Calculated properties

At the DFT-HSE06 level, Sc2FeCuCo4C2 (space group I4/mmm) (under 8 GPa) shows a volume per atom of 10.6 Å^3/atom.
Experimentally, SrAl2O4 (P21) at ambient pressure has a volume of 13.71 Å³/atom (diffraction). At the DFT-PBEsol level, strontium aluminate (space group Pnma) (under 5 GPa) shows a volume per atom of 9.9 Å^3/atom.
According to rVV10, BiSbSe2Te (space group P2_1/m) (under 1 GPa) has a volume per atom of 30.3 Å^3/atom.
According to DFT-r2SCAN, zinc silicon phosphide (space group P-4m2) has a volume per atom of 18.8 Å^3/atom.
At the DFT-PBEsol level, CaGaAlSe2S2 (space group P2_1) (+1.6% (010) biaxial strain) shows a volume per atom of 24.6 Å^3/atom.
At the DFT-PBEsol level, ZrNbSe4 (space group I-4m2) (-1.5% uniaxial strain along [001]) shows a volume per atom of 22.4 Å^3/atom.
At the AM05 level, KNaAg2C4N4 (space group P2/m) (at 4 GPa) shows a volume per atom of 16.1 Å^3/atom.
According to MACE-MPA-0 (machine-learned potential), MgHg2Te3 (space group Cmc21) has a volume per atom of 36.2 Å^3/atom.
At the PET-OMat-S (machine-learned potential) level, Co2VSi2 (space group I4/mmm) shows a volume per atom of 12.5 Å^3/atom.
At the DFT-r2SCAN level, CSi3Ge4 (space group P3m1) shows a volume per atom of 19.0 Å^3/atom.
In the lab, YNiGa2 (Cmcm) shows a volume of 17.18 Å³/atom (diffraction). According to HSE12, YNiGa2 (space group R-3m) has a volume per atom of 18.1 Å^3/atom.
According to GAM, Sn3InO (space group Pm-3m) has a volume per atom of 24.3 Å^3/atom.
At the r²SCAN+SOC level, CuHg2GaTe3S (space group Cm) shows a volume per atom of 28.6 Å^3/atom.
At the DFT-PBEsol level, ordered Mg0.5Hg0.5S (space group R3m) (under 1 GPa) shows a volume per atom of 23.6 Å^3/atom.
At the PET-OMat-S (machine-learned potential) level, Zr4InSnN2 (space group P-6m2) shows a volume per atom of 17.6 Å^3/atom.
According to DFT-r2SCAN, ordered Si0.5Sn0.5 (space group Imm2) (under 4 GPa) has a volume per atom of 26.9 Å^3/atom.
At the PET-OMAD-S+D3(BJ) (machine-learned potential) level, Al2Te2ClBr (space group Cm) shows a volume per atom of 28.6 Å^3/atom.
According to PET-MAD-S 1.6 (machine-learned potential), ZrIn2Ga (space group I4/mmm) (under 0.5 GPa) has a volume per atom of 20.3 Å^3/atom.
At the optB86b-vdW level, SrGaP (space group P3m1) shows a volume per atom of 24.3 Å^3/atom.
According to PET-MAD-S 1.6 (machine-learned potential), ordered Mg0.75Zn0.25S (space group R-3m) has a volume per atom of 17.3 Å^3/atom.
At the r²SCAN+D3(BJ) level, HfSnS4 (space group Cm) shows a volume per atom of 22.8 Å^3/atom.
Experimentally, SF6 (C2/m) has a volume of 12.64 Å³/atom (diffraction). At the rev-vdW-DF2 level, bcc SF6 (space group Im-3m) (remark: doubtful: two programs disagree under rev-vdW-DF2) shows a volume per atom of 14.3 Å^3/atom.
At the rev-vdW-DF2 level, ordered SnPbS0.5SeTe0.5 (space group Pmm2) shows a volume per atom of 30.8 Å^3/atom.
According to r²SCAN-L, Pd2Cu (space group P6_3/mmc) has a volume per atom of 14.3 Å^3/atom.
As measured, unstrained NbRu2Al (Fm-3m) has a volume of 14.43 Å³/atom (diffraction). At the PET-OMat-S (machine-learned potential) level, NbRu2Al (space group Fm-3m) (+1.5% (001) biaxial strain) shows a volume per atom of 15.2 Å^3/atom.
Experiment gives unstrained Ru (P63/mmc) a volume of 13.57 Å³/atom (diffraction). According to MACE-MPA-0 (machine-learned potential), hcp ruthenium metal (uniaxial strain ∥ [0001]: +1.5%) has a volume per atom of 14.0 Å^3/atom.
At the DFT-r2SCAN level, GeSiN2O (space group Cm) shows a volume per atom of 12.8 Å^3/atom.
At the DFT-r2SCAN level, BaYAgSSe2 (space group Cmcm) shows a volume per atom of 26.1 Å^3/atom.
When Mn3Si (Fm-3m) is measured, the volume is 11.67 Å³/atom (diffraction). According to DFT-PBEsol, trimanganese silicide (space group Pm-3n) has a volume per atom of 10.6 Å^3/atom.
According to DFT (LDA), Pb3CdS4 (space group R-3m) has a volume per atom of 23.7 Å^3/atom.
According to DFT-r2SCAN, V2NP (space group P6_3/mmc) has a volume per atom of 10.9 Å^3/atom.
According to DFT-PBEsol, Mo2CGe (space group R3m) has a volume per atom of 13.0 Å^3/atom.